First-principles data

Formula, Symmetry, Case, Theory, Remark, Result, experiment
CsGdS2 (cesium gadolinium sulfide), "R-3m, No. 166", -, DFT-PBEsol, -, largest spin moment on one atom 6.928 μB, -
CoF2, P42/mnm, -, DFT (LDA), -, net moment 1.00 μB/atom, -
1T-MnSe2, -, -, HSEsol, -, net moment 1.00 μB/atom, "MnSe2 (P-3m1): saturation moment per atom 1.3 μB (monolayer, film, approximate, MBE-grown on GaSe-seeded GaAs)"
HfZrTeSe, Pm, 1 + 1 superlattice, LAK, -, density of states within about 0.4 eV of the Fermi level 0.341 states/eV per atom, -
Hf2AuIn, I4/mmm, -, PET-OMat-S (machine-learned potential), -, elastic constant C44 74.62 GPa; highest zone-centre vibration of the computed cell 162.1 cm⁻¹; Poisson's ratio (Hill average) 0.345; longitudinal speed of sound in a polycrystal 3.499 km/s; transverse speed of sound in a polycrystal 1.702 km/s; elastic Debye temperature 208.8 K, -
ordered Hf0.5Zr0.5In3, "I4mm, No. 107", (1+1) SL, DFT-PBEsol, -, volume 21.4 Å³/atom, -
ZrHfCrSe, Pmma, 2 + 2 superlattice, DFT-HSE06, -, volume 19.4 Å³/atom, -
ordered ZnSe0.5S0.5, "P4/mmm, No. 123", (3+3) SL, DFT-PBEsol, -, volume 17.1 Å³/atom, -
BSe, -, "nanosheet, bilayer, 0° twist, Se atop B", r²SCAN+D3(BJ), -, binding energy of the two layers 0.283 J/m², -
intermetallic NbCd3, "Pm-3m, No. 221", -, optPBE-vdW, -, volume 20.2 Å³/atom, volume 18.72 Å³/atom (diffraction)
intermetallic Co2Cu, "I4/mmm, No. 139", -, EAM (force field), -, shear modulus (Hill average) 61.56 GPa; Young's modulus (Hill average) 162.9 GPa; elastic constant C11 266.5 GPa; elastic constant C12 66.96 GPa; elastic constant C13 130.7 GPa; elastic constant C33 195.8 GPa, -
intermetallic PtAlIn, "P4/nmm, No. 129", (1+1) SL, r²SCAN+SOC, -, theoretical band gap 0.00 eV, -
ordered HgSn0.5Ge0.5As2, "I-4, No. 82", -, MACE-MPA-0 (machine-learned potential), -, volume 28.1 Å³/atom, -
InAsSSe2, "P3m1, No. 156", -, rev-vdW-DF2, -, energy of formation -0.34 eV/atom, -
Nb2NiPt, P2/m, 4 + 4 superlattice, DFT-r2SCAN, -, energy of formation -0.39 eV/atom, -
In2Au4BiSb (indium gold bismuth antimonide), "Amm2, No. 38", (2+2) SL, DFT (LDA), -, density of states within about 0.4 eV of the Fermi level 0.387 states/eV per atom, -
hcp Pd, "P63/mmc, No. 194", -, DFT (LDA), -, density of states within about 0.4 eV of the Fermi level 1.942 states/eV per atom, -
MgAl2Se4 (magnesium aluminum selenide), "P-42m, No. 111", -, DFT-HSE06, doubtful, hole mass (harmonic mean over directions) 0.843 m_e, -
ordered EuZn2Si1.5Ge0.5, "Amm2, No. 38", -, MACE-MPA-0 (machine-learned potential), -, volume 18.8 Å³/atom, -
ScGaNb2O8, P-1, 2 + 2 superlattice, MACE-MPA-0 (machine-learned potential), -, bulk modulus 164 GPa, -
ordered Mo0.5W0.5FePt2, "P4/mmm, No. 123", (2+2) SL, DFT-r2SCAN, -, theoretical band gap 0.00 eV, -
ordered MnAl0.5In0.25Ga0.25, "P4/mmm, No. 123", (1+1) SL, PET-OMat-S (machine-learned potential), -, elastic constant C44 86.30 GPa; Poisson's ratio (Hill average) 0.237; longitudinal speed of sound in a polycrystal 5.451 km/s; transverse speed of sound in a polycrystal 3.202 km/s; elastic Debye temperature 436.1 K, -
LaIr2AsSi, "I4mm, No. 107", -, DFT-PBEsol, -, density of states within about 0.4 eV of the Fermi level 0.412 states/eV per atom, -
AgInSe2 (silver indium selenide), "Pmn21, No. 31", -, SCAN+rVV10, -, density of states within about 0.4 eV of the Fermi level 0.072 states/eV per atom, -
PbO (lead oxide), "Pmn21, No. 31", -, r²SCAN+rVV10, -, hole mass (harmonic mean over directions) 1.893 m_e, -
A15 Ta3Sb, -, -, DFT-r2SCAN, -, energy of formation -0.16 eV/atom, -
ordered Ca2Pt2Zn0.5Cd0.5, "Pmmm, No. 47", (1+1) SL, DFT-HSE06, -, density of states within about 0.4 eV of the Fermi level 0.320 states/eV per atom, -
BaAgSb, P63/mmc, -, DFT-r2SCAN, -, energy of formation -0.93 eV/atom, -
Au2MnRhS4, P2/c, 2 + 2 superlattice, DFT-PBEsol, -, density of states within about 0.4 eV of the Fermi level 0.461 states/eV per atom; spin polarisation near the Fermi level -61.89 %; largest spin moment on one atom 1.960 μB, -
InAl2NAsP, Pc, 2 + 2 superlattice, HSE12s, -, theoretical band gap 0.37 eV, -
ordered LiLuPdSi0.5Ge0.5, "P3m1, No. 156", (3+3) SL, DFT-r2SCAN, -, energy of formation -0.75 eV/atom, -
NbTaAl, P63/mmc, -, DFT-r2SCAN, -, volume 17.1 Å³/atom, -